Computed values

We ran SevenNet-0+D3(BJ) (machine-learned potential) on ZnSnO2 (P4mm) (remark: without LO-TO splitting) and found that its top zone-centre optical mode is 472 1/cm.

Experimentally, Si0.5Ge0.5 (diamond-type random alloy, Fd-3m) has a highest zone-centre phonon of 490 cm⁻¹ (film, 300 K, Raman scattering). When SiGe (R3m) (+0.5% biaxial strain in the (0001) plane) is calculated with GFN1-xTB (tight binding) (remark: without LO-TO splitting), the top zone-centre optical mode is 403 1/cm.

When YAl$_3$ (Fm$\bar{3}$m) is calculated with rev-vdW-DF2 (remark: without LO-TO splitting), the top zone-centre optical mode is 240 1/cm.

Measurements on unstrained GeO2 (rutile, P42/mnm) find a highest zone-centre phonon of 870 cm⁻¹ (B2g Raman). When rutile GeO$_2$ (+2.25% biaxial strain in the (110) plane) is calculated with rigid-ion Morse (force field) (remark: without LO-TO splitting), the top zone-centre optical mode is 942 1/cm.

We ran DFT (PBEsol) on HgZnSSe (Pmm2) (remark: without LO-TO splitting) and found that its top zone-centre optical mode is 270 1/cm.

When PbZr$_3$O$_4$F$_6$ (Fm$\bar{3}$m) (at 8 GPa) is calculated with r2SCAN meta-GGA (remark: without LO-TO splitting), the top zone-centre optical mode is 691 1/cm.

When hexagonal close-packed Re is calculated with PET-OMat-S (machine-learned potential) (remark: without LO-TO splitting), the top zone-centre optical mode is 109 1/cm.

When TeMoO$_6$ (P4mm) is calculated with PET-OMAD-S (machine-learned potential) (remark: without LO-TO splitting), the top zone-centre optical mode is 919 1/cm.

We ran PBE+D3(BJ) on alpha-CsPbBr$_3$ (-2.4% uniaxial strain along [111]) (remark: without LO-TO splitting) and found that its top zone-centre optical mode is 96 1/cm.

When CdI2-type PdTe$_2$ (at 4 GPa) is calculated with DFT (PBEsol) (remark: without LO-TO splitting), the top zone-centre optical mode is 191 1/cm.

Measurements on unstrained GaAs (F-43m) find a highest zone-centre phonon of 269 cm⁻¹ (far-infrared ellipsometry). When zinc-blende GaAs (F-43m) (+3% shear strain between [110] and [001]) is calculated with MACE-MPA-0 (machine-learned potential) (remark: without LO-TO splitting), the top zone-centre optical mode is 250 1/cm.

When Cd$_8$S$_2$Se$_3$Te$_3$ (Pm) is calculated with PET-MAD-S 1.6 (machine-learned potential) (remark: without LO-TO splitting), the top zone-centre optical mode is 263 1/cm.

We ran vdW-DF on Mg2AsBr (R3m) (remark: without LO-TO splitting) and found that its top zone-centre optical mode is 334 1/cm.

In experiments on Si0.75Ge0.25 (diamond-type random alloy, Fd-3m), the highest zone-centre phonon is 502 cm⁻¹ (film, 300 K, Raman scattering). We ran Tersoff (force field) on GeSi3 (P-4m2) (-1% biaxial strain in the (100) plane) (remark: without LO-TO splitting) and found that its top zone-centre optical mode is 532 1/cm.

We ran AM05 on FeSi-type RuSi (P2$_1$3) (+3% biaxial strain in the (001) plane) (remark: without LO-TO splitting) and found that its top zone-centre optical mode is 444 1/cm.

When TaAlCSi (R3m) is calculated with PET-OMat-S (machine-learned potential) (remark: without LO-TO splitting), the top zone-centre optical mode is 639 1/cm.

When LiOsPb2O6 (Fm-3m) is calculated with MACE-MPA-0 (machine-learned potential) (remark: without LO-TO splitting), the top zone-centre optical mode is 726 1/cm.

When HfTe$_2$ (P$\bar{3}$m1) is calculated with PBE+D3(BJ) (remark: without LO-TO splitting), the top zone-centre optical mode is 185 1/cm.

When Mg2Pb (Fm-3m) is calculated with DFT (PBE) (remark: without LO-TO splitting), the top zone-centre optical mode is 195 1/cm.

When In3GaNSb3 (Pmm2) is calculated with DFT (PBEsol) (remark: without LO-TO splitting), the top zone-centre optical mode is 326 1/cm.

When TiMoN$_2$ (P$\bar{3}$m1) (at 5 GPa) is calculated with DFT (PBEsol) (remark: without LO-TO splitting), the top zone-centre optical mode is 640 1/cm.

When Ag2Se (I4/mmm) (+1% biaxial strain in the (001) plane, other dimensions held) is calculated with PET-OMat-S (machine-learned potential) (remark: without LO-TO splitting), the top zone-centre optical mode is 69 1/cm.

When Ge$_3$Si$_3$N$_8$ (R$\bar{3}$m) is calculated with DFT (PBEsol) (remark: without LO-TO splitting), the top zone-centre optical mode is 899 1/cm.

We ran DFT (PBEsol) on MgZnO2 (R3m) (at 2 GPa) (remark: without LO-TO splitting) and found that its top zone-centre optical mode is 553 1/cm.

We ran PET-OMAD-S (machine-learned potential) on Mg$_2$Al$_5$ (C2/m) (remark: without LO-TO splitting) and found that its top zone-centre optical mode is 296 1/cm.

Experimentally, InAs (P63mc) has a highest zone-centre phonon of 217.2 cm⁻¹ (nanostructure, 78 K, Raman scattering). When 2H-InAs (-3% biaxial strain in the (0001) plane) is calculated with GFN1-xTB (tight binding) (remark: without LO-TO splitting), the top zone-centre optical mode is 245 1/cm.

We ran MACE-MPA-0 (machine-learned potential) on NiCu$_3$ (I4/mmm) (remark: without LO-TO splitting) and found that its top zone-centre optical mode is 244 1/cm.

We ran PET-MAD-S 1.6 (machine-learned potential) on In$_2$NSb (P$\bar{4}$m2) (remark: without LO-TO splitting) and found that its top zone-centre optical mode is 450 1/cm.

When AlPd$_6$Au (P4/mmm) is calculated with EAM (force field) (remark: without LO-TO splitting), the top zone-centre optical mode is 269 1/cm.

We ran PET-MAD-S 1.6 (machine-learned potential) on Ga$_2$AlN$_3$ (P3m1) (+3% biaxial strain in the (0001) plane, other dimensions held) (remark: without LO-TO splitting) and found that its top zone-centre optical mode is 732 1/cm.

When unstrained CuInSe2 (I-42d) is measured, the highest zone-centre phonon is 212 cm⁻¹ (unpolarised far-infrared reflectivity). We ran DFT (PBEsol) on CuAu-type CuInSe$_2$ (-1% biaxial strain in the (001) plane) (remark: without LO-TO splitting) and found that its top zone-centre optical mode is 211 1/cm.

We ran PET-OMat-S (machine-learned potential) on a sheet of BSb (remark: without LO-TO splitting) and found that its top zone-centre optical mode is 695 1/cm.